First-principles data

formula & symmetry & method & remark & average volume per atom [Å3/atom] & observed \\
\hline
Cu$_2$PdCo$_4$Ni & P4/mmm, tetragonal & EAM (force field) & doubtful: it relaxed to a cell whose proportions differ from the given one's by over 8% & 11.8 & - \\
Cu$_2$ZnPbTe$_4$ & Fmm2, orthorhombic & PET-OMat-S (machine-learned potential) & - & 30.2 & - \\
ScNi$_2$Ge$_3$ & I4/mmm, tetragonal & DFT (PBEsol) & - & 15.3 & - \\
Nb2CrFe3 & P63/mmc & r2SCAN meta-GGA & doubtful & 13.8 & - \\
KNaZnO$_2$ & C2/c, monoclinic & DFT (PBEsol) & - & 14.9 & KNaZnO2 (P21/c): volume = 15.13 Å³/atom (diffraction) \\
Ni9Ga3B2C & P-3m1 & PET-OMat-S (machine-learned potential) & - & 11.0 & - \\
Tl$_2$ReCl$_2$Br$_4$ & C2/m, monoclinic & DFT (PBEsol) & not the ground state & 28.2 & - \\
V$_2$Fe$_3$Al & P4/mmm, tetragonal & PET-OMat-S (machine-learned potential) & - & 11.8 & - \\